When PtNiCo$_4$ (space group Pmmm) is calculated with r2SCAN, the volume is 12 Å³ per atom.

We ran r2SCAN on OsPuB$_4$ (space group Pbam) and found that its bulk modulus is 243 GPa.

We ran r²SCAN+rVV10 on InSn2Bi (space group Fm-3m) and found that its electrons per atom (filled shells, In 5s) is 1.5, its band centre from the Fermi level (filled shells, In 5s) is -4.60 eV, its electrons per atom (filled shells, In 5p) is 1.7, its band centre from the Fermi level (filled shells, In 5p) is -4.00 eV, its electrons per atom (filled shells, Sn 5s) is 1.7 and its band centre from the Fermi level (filled shells, Sn 5s) is -6.54 eV.

When Nd2(C2O4)(HPO3)2·4H2O (space group P-1) is calculated with r²SCAN shifted to the HSE06 gap, the refractive index at long wavelengths is 1.59, the electronic permittivity is 2.52, the refractive index at 589 nm is 1.60, the birefringence at long wavelengths is 0.101, the birefringence at 589 nm is 0.107 and the Abbe number is 61.

We ran r2SCAN on PtSc$_3$O (space group Cmcm) and found that its absorption of a small sphere in water (400 to 700 nm) is 25 μm²/μm³ and its absorption of a small sphere in water (700 to 1350 nm) is 6.3 μm²/μm³.

When CdLi4Ge2S7 (Cc) is measured, the band gap is 3.6 eV (monoclinic, approximate). We ran HSE06 on CdLi$_4$Ge$_2$S$_7$ (space group Cc) and found that its calculated band gap is 3.7 eV.

We ran HSE06 on TaTlOBr$_2$Cl$_2$ (space group C2) and found that its calculated band gap is 2.7 eV.

We ran r2SCAN on ZnCuPtRh (space group F$\bar{4}$3m) and found that its states at the Fermi level is 0.74 per eV per atom.

We ran r2SCAN on In$_2$PbCaO$_6$ (space group R3) and found that its mean electron effective mass is 0.26 electron masses.

We ran r2SCAN on RhCu$_2$K$_3$Cl$_9$ (space group P$\bar{3}$m1) and found that its volume is 23 Å³ per atom.

When Pt$_3$Ni$_3$Mn$_2$ (space group Pmmm) is calculated with r2SCAN, the net magnetic moment is 1.3 μB per atom.

When PdRhY$_2$ (space group P4/mmm) is calculated with r2SCAN, the bulk modulus is 106 GPa.

When Sn$_3$Rh$_4$CaSr$_2$ (space group P$\bar{4}$m2) is calculated with r2SCAN, the mean Bader charge (Sr) is 1.41 e, the mean Bader charge (Ca) is 1.25 e, the mean Bader charge (Rh) is -1.04 e and the mean Bader charge (Sn) is 0.03 e.

When BaPtCm$_2$O$_5$ (space group P4/mbm) is calculated with HSE06, the calculated least direct gap is 3.94 eV and the calculated band gap with spin-orbit coupling is 3.60 eV.

When MoCaSr$_2$O$_6$ (space group C2/m) is calculated with r2SCAN, the nearest neighbours (Mo–O) is 1.92 Å, the nearest neighbours (Ca–O) is 2.27 Å and the nearest neighbours (Sr–O) is 2.50 Å.

We ran r2SCAN on Ir$_{12}$Cr$_3$V (space group P4/mmm) and found that its calculated band gap with spin-orbit coupling is 0.00 eV.

In the lab, BaCrO4 (Pnma) shows a quadrupole coupling of 4.9 MHz (for Cr, for ⁵³Cr, at room temperature, by nuclear magnetic resonance, on a powder). When BaCrO4 (space group Cmcm) is calculated with r2SCAN, the quadrupole coupling size (Cr) is 4.60 MHz and the highest NQR line (Cr) is 2.30 MHz.

In experiments on Sn5Ce2 (Cmmm), the band gap is 0 eV (a metal, no gap). We ran r2SCAN on Sn$_5$Ce$_2$ (space group Cmmm) and found that its calculated band gap with spin-orbit coupling is 0.00 eV.

We ran r2SCAN on Rh$_2$NbZr$_3$ (space group P4/mmm) and found that its shear modulus is 34.1 GPa, its Young's modulus is 95.2 GPa, its Poisson ratio is 0.40, its density is 8.57 g/cm³, its hydrostatic bulk modulus is 155 GPa and its universal anisotropy index is 4.4.

We ran r²SCAN+rVV10 on C$_3$H$_7$NO$_7$Zn (space group P2$_1$2$_1$2$_1$) and found that its mean Bader charge (N) is -0.64 e, its mean Bader charge (H) is 0.35 e, its mean Bader charge (Zn) is 1.44 e, its mean Bader charge (C) is 1.71 e and its mean Bader charge (O) is -1.20 e.

We ran r2SCAN on IrRu$_6$V$_5$ (space group Immm) and found that its net magnetic moment is 0.0 μB per atom.

When CdNi$_4$Er (space group F$\bar{4}$3m) is calculated with r2SCAN (remark: metallic, and in good metals electrons carry most of the heat), the electronic thermal conductivity by Wiedemann Franz at 300 K is 61 W/(m K), the bulk over shear modulus is 2.12, the longitudinal sound speed is 4.88 km/s, the transverse sound speed is 2.63 km/s, the mean sound speed is 2.93 km/s, the Debye temperature is 364 K and the minimum lattice thermal conductivity is 0.98 W/(m K).

We ran r2SCAN on Zn$_3$Ni$_2$Hf (space group P6/mmm) and found that its elastic constant (C11) is 250 GPa, its elastic constant (C12) is 114 GPa, its elastic constant (C13) is 95.8 GPa, its elastic constant (C33) is 273 GPa and its elastic constant (C44) is 67.7 GPa.

We ran r2SCAN on LiRbF$_3$ (space group P2$_1$/c) and found that its nearest neighbours (F–F) is 1.67 Å, its nearest neighbours (Li–F) is 1.85 Å and its nearest neighbours (Rb–F) is 2.78 Å.